When Ga3AlO6 (Cm) (+1.6% biaxial strain in the (001) plane, other dimensions held) is calculated with HSE06@PBE, the calculated band gap is 4.26 eV. Measurements on Al0.5Ga1.5O3 (alloy, monoclinic beta, C2/m) find a band gap of 5.15 eV (film, XPS energy loss onset).